At the r²SCAN level, intermetallic LaHg2 in P6/mmm shows a cell parameter a of 5.017 angstrom, a cell length c of 3.674 angstrom, a ρ_calc of 11.20 g/cm^3, a nearest-neighbor distance averaged over all atoms of 3.074 angstrom and a shortest interatomic distance of 2.896 angstrom. Experiment gives it a = 4.958, c = 3.64 Å (diffraction).